First-principles data

double perovskite Cs2TlAgBr6 was studied in HSE06, where its calculated band gap equals 0.00 eV. Experimentally, Cs2TlAgBr6 (Fm-3m) has a band gap of 0.95 eV.

ZB InAs was studied in HSE06, where its Debye temperature equals 252 K. Experimentally, it has a Debye temperature of 249 K (bulk value).

KInS2 (C2/c, no. 15) was studied in HSE06+D3, where its lattice constant a equals 10.876 Å, its lattice constant b equals 10.874 Å, its lattice constant c equals 14.864 Å and its cell angle β equals 103.21 degrees.

orthorhombic BiTaO4 was studied in PBEsol, where its electronic permittivity equals 5.98.

K2SiO3 (P21/c, no. 14) was studied in r²SCAN+D3, where its formation energy equals -2.58 eV per atom. In experiments on K2SiO3 (phase not stated), the formation enthalpy is -372.5 kcal/mol (298 K, crystalline, from the elements).

Cs2ZnGe3Se8 (P212121, no. 19) was studied in revPBE (remark: it relaxed far from the starting structure), where its lattice constant a equals 7.852 Å, its lattice constant b equals 14.895 Å and its lattice constant c equals 18.285 Å. As measured, it has a = 7.576, b = 12.619, c = 17.654 Å (293 K, diffraction, on the paper's own axes).

Within r²SCAN+D3, pyrope (Mg3Al2Si3O12) is found to have a bulk modulus of 180 GPa. Measurements on it find a bulk modulus of 171 GPa (pyrope, isothermal, XRD compression).

zinc-blende GaN (F-43m) was studied in HSE06, where its lattice constant a equals 4.498 Å. In the lab, it shows a = 4.52 Å (3C, 298 K).

Within OFR2, NbF5 (C2/m, no. 12) is found to have a formation energy of -3.09 eV per atom. In the lab, it shows a formation enthalpy of -1813.8 kJ/mol (298 K).

TeCl4 (C2/c, no. 15) was studied in r²SCAN0, where its lattice constant a equals 17.378 Å, its lattice constant b equals 10.648 Å, its lattice constant c equals 15.639 Å and its cell angle β equals 116.87 degrees.

zinc-blende CdTe (at the r2SCAN+rVV10 geometry) was studied in HSE06 (remark: on the structure from r²SCAN+rVV10, of the electrons alone, at long wavelengths), where its refractive index equals 2.65 and its birefringence equals 0.000. Measurements on it find a refractive index of 2.6 (at 10000 nm).

Heusler Co2TiGa was studied in r²SCAN+D3 (remark: in its own antiferromagnetic order), where its magnetic moment equals 0.00 μB per atom. When it is measured, the saturation moment per atom is 0.188 μB (L2_1).

Within r2SCAN, CsInTe2 (C2/c, no. 15) is found to have a cohesive energy of 2.85 eV per atom.

Within BLYP, diaoyudaoite (NaAl11O17) is found to have a formation energy of -3.15 eV per atom.

Within G₀W₀@PBE, ZrSeS (P3m1, no. 156) (at the r2SCAN+rVV10 geometry) is found to have a calculated band gap of 1.50 eV. As measured, ZrSeS (P-3m1) has a band gap of 1.46 eV (single crystal, n-type, approximate).

xenotime HoPO4 was studied in vdW-DF-cx, where its volume equals 11.8 Å³ per atom. When HoPO4 (I41/amd) is measured, the volume is 11.86 Å³/atom (diffraction).